DFT results

compound  space group  case  measured  method  remark  result
NiPdGeSi  Pm, no. 6  (100) plane strained biaxially by +1%  -  DFT (PBE)  -  DOS within ~0.2 eV of EF 0.272 states/eV per atom
MoP  P-6m2  -  volume = 14.35 Å³/atom (diffraction)  DFT (PBE)  -  atomic volume 14.5 Å^3/atom
TaMnZnAl9  P-6m2  -  -  SevenNet-0 (machine-learned potential)  -  lowest ω_opt(Γ) (< 0 if imaginary) -53.18 1/cm
YLu3Ni4Sb4  P-43m, no. 215  pressurized to 12 GPa  -  DFT (PBEsol)  doubtful: the gap is so narrow that the bands may be inverted  hole effective mass mh* harmonically averaged over directions 0.284 mₑ
GeBiSbS4  -  2D slab, in-plane strain: +1%, biaxial  -  DFT (PBEsol)  -  calculated bandgap energy 0.58 eV
Al3As2Sb  Imm2, no. 44  +1.6% [100] uniaxial strain  -  HSE06 hybrid DFT  -  calculated Eg^dir 1.846 eV
BaMgSe2  R-3m  at 4 GPa  -  LAK  -  calculated bandgap energy 2.15 eV
Zn2SnGeO6  R3, no. 146  (0001) plane strained biaxially by -1%  -  HSE06@PBE  -  calculated bandgap energy 3.51 eV
InGaO3  R-3, no. 148  pressurized to 8 GPa  -  DFT (PBEsol)  -  hole effective mass mh* harmonically averaged over directions 2.507 mₑ
Ba2LaTi3O9  P-3m1, no. 164  -  -  PET-OMat-S (machine-learned potential)  -  elastic tensor component C44 88.94 GPa; νH 0.264; longitudinal sound velocity vl (polycrystalline) 6.998 km s⁻¹; speed of sound (shear waves, polycrystal) 3.960 km s⁻¹; θD from the mean sound velocity 559.3 K
Ca3BN3  P4/mmm  +1.5% uniaxial strain along [100]  -  PET-OMat-S (machine-learned potential)  -  E_strain 1.375 meV per atom; uniaxial stress (tension positive) 2.038 GPa
WSe3  P6/mmm, no. 191  -  -  PET-MAD-S 1.6 (machine-learned potential)  -  elastic tensor component C44 6.49 GPa